| crystal | symmetry | system | theory | remark | result | experimental value |
|---|---|---|---|---|---|---|
| TiAg | Fd-3m | - | rev-vdW-DF2 | doubtful: it includes the strain energy of another functional's geometry | formation energy from the elements 0.24 eV per atom | TiAg (P4/nmm): formation enthalpy = -3.199 kJ/mol, or -0.01658 eV/atom (powder, direct synthesis calorimetry) |
| dicobalt carbide | Pnnm | uniaxial [100] strain of -2.25% | DFT-PBEsol | - | computed E_gap 0.00 eV | - |
| hexagonal tungsten trioxide | P6/mmm | ε_biax = +2% in the (11-20) plane, all other strains zero | MS-PBEl | doubtful | hole effective mass (harmonic mean over directions) 1.927 m0 | - |
| Pb2STe | Cm | - | DFT-HSE06 | - | ρ 7.786 g/cm^3; average nearest-neighbor distance 2.979 Å; unit-cell parameter a 15.38 Å; b-axis lattice constant 8.815 Å; c-axis lattice parameter 7.647 Å; β (conventional cell) 109.1 deg | - |
| zinc polonide | P63mc | - | PBEsol+SOC | - | atomic volume 31.5 Å3/atom | ZnPo (F-43m): volume = 31.39 Å³/atom (diffraction) |
| Ta5Ru | Cmmm | - | MACE-MPA-0 (machine-learned potential) | - | VRH shear modulus G 77.25 GPa; Young's modulus (Voigt–Reuss–Hill average) 209.7 GPa; VRH Poisson's ratio 0.357; speed of sound (longitudinal, polycrystalline) 4.650 km/s; speed of sound (shear waves, polycrystal) 2.193 km/s; θD^el 283.9 K | - |
| Mn2IrCo2PdGa2 | P-4m2 | 4 GPa | DFT-PBEsol | - | atomic volume 12.5 Å3/atom | - |
| BaNi3 | R-3m | - | DFT-HSE06 | - | computed E_gap 0.00 eV | - |
| HfMoSn2Se8 | C2/m | ε_biax = -2.25% in the (010) plane, all other strains zero | r²SCAN+rVV10 | - | magnetic moment per atom 0.16 Bohr magnetons per atom | - |
| ZrMo3S8 | Imm2 | +2% biaxial strain parallel to (010) | r²SCAN+D3(BJ) | - | unit-cell parameter a 3.318 Å; b-axis lattice constant 24.25 Å; c-axis lattice parameter 5.791 Å; ρ 4.530 g/cm^3; average nearest-neighbor distance 2.440 Å; d_min(S–first shell) 2.423 Å | - |
| Ti3MoRu3Co | P4mm | - | DFT-HSE06 | - | magnetic moment per atom 0.30 Bohr magnetons per atom | - |
| copper gallium telluride | Pm | - | DFT (LDA) | - | density of electronic states g(E) within roughly 0.2 eV on either side of the Fermi level 0.053 states/eV per atom | - |